CoAs2O6 (P-31m) / r2SCAN meta-GGA / K_0 173 GPa
hexagonal AgHF2 (P6_3/mmc, #194) / SevenNet-0 (machine-learned potential) / K_0 36 GPa
tetragonal Zr2PtNi3Si4 (P-4m2, #115) / DFT (PBEsol) / K_0 192 GPa
trigonal ordered In0.5Al0.5P0.5Sb0.5 (P3m1, #156) / PET-OMat-S (machine-learned potential) / K_0 48 GPa
cubic PbHg3S4 (P-43m, #215) / BLYP / K_0 37 GPa
triclinic Ca2Se3 (P-1, #2) / DFT (PBEsol) / K_0 46 GPa
Rb2MgCl2Br2 (I4/mmm) / SevenNet-l3i5 (machine-learned potential) / K_0 17 GPa
Co3Pd2Ni3 (P3m1) / EAM (force field) / K_0 159 GPa
AlRuNi2C (P4/mmm) / PET-OMat-S (machine-learned potential) / K_0 215 GPa
rock-salt YTe (Fm-3m, #225) / r2SCAN meta-GGA / K_0 67 GPa [experimental value: bulk modulus = 67 GPa (powder, high-pressure energy-dispersive XRD)]
TiVGe2 (Pmm2) / PET-OMAD-S (machine-learned potential) / K_0 143 GPa
SrPdSb3 (I4mm) / DFT (PBEsol) / K_0 66 GPa